Computed values

PBEsol predicts that Pd₂PuSi₂ (space group I4/mmm) (+1.6% (110) biaxial strain) has a mean atomic volume of 16.8 Å^3/atom.

HSE06+D3 predicts that C10H8 (space group P21/c) has a mean atomic volume of 9.5 Å^3/atom. Experiment gives C10H8 (P21/c) a volume of 9.50 Å³/atom (80 K, diffraction).

r2SCAN predicts that TiFe₄Si₃ (space group P4/mmm) (+2% (001) biaxial strain) has a mean atomic volume of 11.0 Å^3/atom.

PET-OMat-S (machine-learned potential) gives ZnSn₂PbTe₄ (space group Pmm2) (at a pressure of 0.5 GPa) a mean atomic volume of 31.9 Å^3/atom.

LDA predicts that V4InAlC2 (space group P-6m2) has a mean atomic volume of 12.1 Å^3/atom.

HSE06 predicts that CuZn₇ (space group Fmmm) has a mean atomic volume of 14.6 Å^3/atom.

PBEsol gives Os₃Mo (space group Pmmn) a mean atomic volume of 14.2 Å^3/atom.

r2SCAN+D4 gives C4H8N2S3 (space group P21) (at 3 GPa) a mean atomic volume of 9.7 Å^3/atom.